First-principles data

With HSE06 hybrid DFT, we obtain for TiMnPtTl [F-43m] (remark: doubtful) a maximum atom-resolved spin moment of 4.120 Bohr magnetons. Calculations on RbNaNiO2 [C2/m] with PBE+U yield a maximum atom-resolved spin moment of 1.600 Bohr magnetons. Calculations on Rb2CoF6 [Fm-3m] (-3.6% uniaxial strain along [001]) with HSE06 hybrid DFT yield a maximum atom-resolved spin moment of 1.009 Bohr magnetons. Calculations on BaFe2As4O14 [C2/c] (with the lattice vectors of BaFe2P4O14) with DFT (PBEsol) yield a maximum atom-resolved spin moment of 3.913 Bohr magnetons. With LDA+U, we obtain for CoB2SnO6 [R-3] a maximum atom-resolved spin moment of 2.663 Bohr magnetons. With HSE06 hybrid DFT, we obtain for NiMnSb2O8 [Cmmm] a maximum atom-resolved spin moment of 2.979 Bohr magnetons. Calculations on Na2AuCoO4 [Pm] (at 8 GPa) with LMBJ yield a maximum atom-resolved spin moment of 1.946 Bohr magnetons. Calculations on FeWO4Cl [Pmmn] (parallel spin configuration) with rMS-RPBEl yield a maximum atom-resolved spin moment of 4.050 Bohr magnetons. With r2SCAN meta-GGA, we obtain for AcFeO6I [P312] a maximum atom-resolved spin moment of 3.958 Bohr magnetons. In the lab, MnGa2Se4 (I-4) shows an ordered moment of 4.8 μB (for Mn, neutron powder diffraction at 4.2 and 3 K). Calculations on MnGa2Se4 [I-4] (spins up-down-up-down) with PBEsol+U yield a maximum atom-resolved spin moment of 4.345 Bohr magnetons and a ΔE vs. the calculation with initially parallel spins of -3.535 meV per Mn atom. Calculations on Sr2CuP2O8 [C2/m] with HSE06 hybrid DFT yield a maximum atom-resolved spin moment of 0.725 Bohr magnetons and a median photon energy hν for optical transitions of 13.90 eV. Calculations on ZnMn2CrO6 [R3] (+1.5% (0001) biaxial strain) with vdW-DF-cx yield a maximum atom-resolved spin moment of 3.101 Bohr magnetons. Experimentally, MnSb2O6 (P321) has an ordered moment of 4.12 μB (for Mn, 6 K, neutron powder diffraction). With N12, we obtain for MnSb2O6 [P-31m] a maximum atom-resolved spin moment of 4.474 Bohr magnetons. With DFT (PBEsol), we obtain for TiVO3 [R3c] (remark: not the ground state) a maximum atom-resolved spin moment of 1.028 Bohr magnetons. With N12, we obtain for Cd4MnS4Se [I-4] (ferromagnetic (101) sheets with alternating magnetization) a maximum atom-resolved spin moment of 4.185 Bohr magnetons. With DFT (PBEsol), we obtain for NpNi2Si2 [I4/mmm] a maximum atom-resolved spin moment of 3.354 Bohr magnetons. With GAM, we obtain for FeVAs2O8F2 [P-1] a maximum atom-resolved spin moment of 4.084 Bohr magnetons. Calculations on C12H20CoN2O12 [C2/m] with r2SCAN+SOC yield a maximum atom-resolved spin moment of 2.748 Bohr magnetons and a maximum magnitude of the site-projected orbital moment of 0.073 Bohr magnetons. Calculations on C4H8CuN2O4 [P21/c] with PBEsol+D3(BJ) yield a maximum atom-resolved spin moment of 0.549 Bohr magnetons. With HSE12, we obtain for Cu2Cr3NbS8 [R-3m] a maximum atom-resolved spin moment of 2.983 Bohr magnetons. Calculations on Cd3Dy [Fm-3m] with DFT-LDA (remark: not the ground state) yield a maximum atom-resolved spin moment of 4.621 Bohr magnetons. Experiment gives unstrained NiMoO4 (C2/m) an ordered moment of 1.62 μB (for Ni, 1.5 K, neutron powder diffraction). With HSE06 hybrid DFT, we obtain for alpha-NiMoO4 (+1.6% (100) biaxial strain) a maximum atom-resolved spin moment of 1.749 Bohr magnetons, a strain energy per atom of 4.129 meV per atom and a ⟨σ_∥⟩ (tension positive) of 3.330 GPa. With rVV10, we obtain for C7H7Cl2CuN7 [P-1] a maximum atom-resolved spin moment of 0.531 Bohr magnetons. With DFT (PBEsol), we obtain for PbMoF6 [P312] (+1.5% uniaxial strain parallel to [0001]) a maximum atom-resolved spin moment of 1.647 Bohr magnetons, a strain energy per atom of 0.377 meV per atom and a uniaxial stress σ (positive in tension) of 0.418 GPa. In experiments on unstrained Cu4O3 (I41/amd), the ordered moment is 0.46 μB (single crystal, for Cu, single-crystal neutron diffraction). Calculations on Cu4O3 [I41/amd] (+1.5% uniaxial strain parallel to [100]) with HSE06 hybrid DFT yield a maximum atom-resolved spin moment of 0.725 Bohr magnetons. Calculations on AgCrP2S6 [P2/c] with MS0 (remark: not the ground state) yield a maximum atom-resolved spin moment of 2.900 Bohr magnetons. With DFT (PBEsol), we obtain for Co2Pt [Cmcm] (spins 90° spiral) a maximum atom-resolved spin moment of 1.530 Bohr magnetons, a total energy relative to the calculation initialised with parallel magnetic moments of 168.6 meV per Co atom and a mean density of states in a window of roughly ±0.4 eV centred on E_F of 1.579 states/eV per atom. With PBEsol+SOC, we obtain for C5H13Cl3N2Mn [P21] a maximum atom-resolved spin moment of 4.330 Bohr magnetons and a maximum magnitude of the site-projected orbital moment of 0.004 Bohr magnetons. With r2SCAN+D3(BJ), we obtain for C12H10CuN12 [P-1] (+0.75% (001) biaxial strain) a maximum atom-resolved spin moment of 0.679 Bohr magnetons, a strain energy per atom of 0.103 meV per atom and a ⟨σ_∥⟩ (tension positive) of 0.209 GPa. With HSE06 hybrid DFT, we obtain for V2W3O12 [Pbcn] a maximum atom-resolved spin moment of 1.611 Bohr magnetons. With AK13, we obtain for Ag2CoSnS4 [I-4] (-1% (001) biaxial strain) a maximum atom-resolved spin moment of 2.412 Bohr magnetons. Measurements on unstrained Sr2ScRuO6 (P21/c) find an ordered moment of 1.97 μB (for Ru, 3 K, neutron powder diffraction). With WC, we obtain for Sr2ScRuO6 [P-1] (with the lattice vectors of Sr2LaRuO6) a maximum atom-resolved spin moment of 1.645 Bohr magnetons.